Simulation summary

POI₃ (space group Pmn2₁), +0.5% uniaxial deformation along [001] | PET-MAD-S 1.6+D3(BJ) (machine-learned potential) | volume: 36.9 Å³/atom
Al₂MgO₄ (space group R3m) | HSEsol | volume: 9.3 Å³/atom [measured: Al2MgO4 (Fd-3m): volume = 9.45 Å³/atom (diffraction)]